Task: estimate the HSE06 result for LaWN3 in R3c.
Answer: calculated electronic band gap 2.1 eV
Measurements on it find a band gap of 1.2 eV (powder).

Q: What does r2SCAN give for Mo at infinite dilution in ScHf4N5 in R-3m?
A: The E_sol(Mo_Hf) is 0.64 eV, the heat of solution of molybdenum on the hafnium sublattice at the solubility limit is 0.79 eV and the Mo_Hf defect relaxation volume ΔV_rel is -2.2 Å³.

Q: What does DD-RSH-CAM give for Ca4Mg3H14 in P-62m?
A: The calculated difference between the lowest direct and fundamental band gaps (E_dir − E_g) in DD-RSH-CAM is 0.03 eV.

Q: What does r2SCAN give for Pd5Zn2Al in Pbam?
A: The ΔH_f is -0.6 eV atom⁻¹.

Q: What does r2SCAN give for Sc5Pd4Si6 in Immm?
A: The calculated electronic band gap is 0.0 eV.

Task: estimate the r2SCAN result for RaPd2P4 in I4/mmm.
Answer: shear modulus G 29 GPa and E 78 GPa

Task: estimate the HSE06 result for MgIn2GeN4 in I-42m.
Answer: calculated E_g (direct) 1.94 eV

Q: What does HSE06 give for BaLa2PdO5 in P4/mbm?
A: The calculated E_g (direct) is 4.30 eV.

Q: What does r2SCAN give for the point defect V_{O}^{0} in Li2CaO2 in P-3m1?
A: The vacancy-induced change in total magnetic moment is 0.00 μ_B.

Task: estimate the r2SCAN result for CaBeSi2N4 in I-4.
Answer: density 3.24 g/cm³, decomposition energy (negative if stable) 279 meV atom⁻¹ and cohesive energy E_c 5.44 eV atom⁻¹

Q: What does r2SCAN give for V2GaC in P63/mmc?
A: The density is 6.48 g/cm³, the decomposition energy (negative if stable) is -41 meV atom⁻¹, the cohesive energy E_c is 5.54 eV atom⁻¹ and the total density of states (TDOS) at E_F is 0.58 per eV per atom.
Experimentally, it has a density of 6.39 g/cm³ (theoretical density from lattice parameters).

Q: What does r2SCAN give for the (110) face of Ti3SnO8 in P-421m?
A: The surface energy is 0.7 J m⁻².

Task: estimate the a hydrogen-like model (on r2SCAN's band mass) result for interstitial H in cubic SrTiO3 in Pm-3m (remark: a hydrogen-like estimate).
Answer: donor ionisation energy (E_C − E_D) 0.00 eV and deepest defect transition level, from the nearer of the VBM and CBM 0.00 eV

Q: What does r2SCAN give for Zr4C3 in C2/m?
A: The ΔH_f is -0.9 eV atom⁻¹.

Q: What does r2SCAN+rVV10 give for the (11-20) face of ErBiTe3 in R3m?
A: The surface energy is 0.7 J m⁻².

Q: What does QSGW with the vertex give for Ba2SrTeO6 in R-3?
A: The vertex-corrected QSGW band gap is 6.76 eV and the smallest direct gap in vertex-corrected quasiparticle self-consistent GW is 6.88 eV.

Task: estimate the a learned potential (on structures that it relaxed and DFT didn't) result for LiNbO3-type NiTiO3 (ion: Cu, by: interstitial, directions: 1).
Answer: MLFF-predicted migration energy E_m of Cu_i along the easiest route 1.487 eV

Task: estimate the HSEsol result for MgBeTe2 in I-42d.
Answer: ΔH_f -0.7 eV atom⁻¹

Q: What does an optimally tuned hybrid (PBE-based, with a spin-orbit correction) give for Ag2S in Cmcm?
A: The calculated E_g,dir − E_g,fund (OT hybrid functional) is 0.42 eV.

Task: estimate the r2SCAN+rVV10 result for La2Mg2Sb3 in C2/m.
Answer: bulk modulus K 52 GPa

Q: What does r2SCAN give for HgZn4TeSe4 in Imm2?
A: The bulk modulus K is 58 GPa.

Q: What does r2SCAN give for Co2GaSn in Fm-3m?
A: The ΔH_f is 0.1 eV atom⁻¹.

Q: What does r2SCAN give for the (01-15) face of RbGa7 in R-3m?
A: The surface energy is 0.6 J m⁻².

Task: estimate the LDA result for TlNiS in P21/c.
Answer: density 8.55 g/cm³, decomposition energy (negative if stable) 59 meV atom⁻¹ and total density of states (TDOS) at E_F 0.18 per eV per atom

Task: estimate the RPBE result for TaNb5C6 in C2/m.
Answer: RPBE-calculated nitrogen adsorption energy ΔE_N* -0.01 eV

Q: What does r2SCAN+rVV10 give for the (100) surface of Na3SF in Pnma?
A: The ionization potential is 3.3 eV.

Q: What does the study of a defect (r2SCAN, against HSE06's band edges) give for the point defect Ga_{Te} in α-TeO2?
A: The defect formation energy (DFE) with E_F at the center of the band gap, under defect-favoring growth conditions is 1.38 eV.

Q: What does r2SCANh give for Sn7SiO8(SO4)8 in P-1?
A: The calculated electronic band gap is 4.9 eV.

Task: estimate the r2SCAN result for Na2AsS3 in C2/m.
Answer: density 2.53 g/cm³, decomposition energy (negative if stable) 12 meV atom⁻¹ and cohesive energy E_c 3.15 eV atom⁻¹

Q: What does rev-vdW-DF2 give for BaCu2O2 in I41/amd?
A: The volume per atom is 17 Å³ per atom.
Experimentally, it has a volume of 16.48 Å³/atom (diffraction).

Q: What does r2SCAN+U give for NiTiTeO6 in P42nm?
A: The average sound velocity v_m is 4.52 km s⁻¹, the highest acoustic velocity v_max over all propagation directions is 8.44 km s⁻¹, the minimum acoustic velocity v_min over all propagation directions is 2.87 km s⁻¹, the polycrystalline acoustic impedance is 43.1 MRayl and the κ_min (Cahill, 300 K) is 1.39 W m⁻¹ K⁻¹.

Q: What does r2SCAN give for the (011) face of Zr5TiN6 in Cmcm?
A: The surface energy is 2.0 J m⁻².